DFT results

formula; space group; system; theory; calculated band gap [eV]; experiment
thallium(I) triiodide; C2/m; -; HSE06; 1.57; -
VPtAl; F-43m; -; PBE; 0.00; -
ThHfN2F2; P21; -; HSE06; 3.84; -
RhSeCl; P63mc; -; HSE06; 2.20; band gap 1.4 eV (powder, 295 K, transmission EELS onset)
BaCuScS3; Cmcm; -; an optimally tuned hybrid with spin-orbit coupling; 2.20; band gap 2.06 eV (powder, diffuse reflection spectroscopy)
RbTl3Cr2O8; P21/m; -; HSE06; 3.22; -
NaF3; Pnnm; -; HSE06; 4.53; -
SrHgCl4; I41/a; -; HSE06; 4.16; -
LuAgMgS3; P3m1; -; HSE06; 1.65; -
K2NbO3(OH); Cm; -; r²SCAN; 2.44; -
kalsilite (KAlSiO4); P63; -; HSE06; 6.30; -
CsK2CoO4; I-42m; -; r²SCAN+U; 1.25; -
K2TiO2F2; P21/m; -; r²SCAN+rVV10; 3.07; -
BiBrF2; Aem2; -; r²SCAN+rVV10; 1.92; -
tin(IV) sulfide; I-42d; -; r²SCAN+rVV10; 2.14; SnS2 (berndtite, P-3m1): band gap 2.1 eV
LiGaAs2O7; C2; -; HSE06; 5.07; -
tetragonal AgI; P4/nmm; -; HSE06+D3; 2.27; AgI (cubic): band gap 2.8 eV
ordered Rb0.75Na1.25TiO3; P2; -; r²SCAN+rVV10; 4.02; -
PdNb2Te6; C2/m; -; r²SCAN+rVV10; 0.00; -
ZnNb2S4; Pmc21; -; r²SCAN+rVV10; 0.00; -
RbB2F7; C2; -; HSE06; 10.58; -
PdBr4; P2/c; -; rev-vdW-DF2; 0.33; -
xenotime-type scandium arsenate; -; -; HSE06; 6.09; -
NaTi2O3; P-3m1; -; r²SCAN; 0.00; -
LiCuCN2; Cmme; -; TASK; 2.84; -
CuTe2I; P21/c; -; HSE06; 1.51; optical gap 1.2 eV (single crystal, 298 K, spectral reflectance)
LuTeI; Cmcm; -; r²SCAN+rVV10; 1.63; -
Li2BePCl; P4/nmm; -; HSE06; 2.13; -
Sr2BiAlO6; Fm-3m; -; r²SCAN; 0.89; -
cesium aluminate; Fd-3m; -; HSE06; 6.14; -
Sr5HgGe2; I4/mcm; spin polarisation off; r²SCAN; 0.00; -
indium monosulfide; P42/m; -; HSE06; 1.50; InS (orthorhombic, Pnnm): band gap 2.07 eV (4.2 K)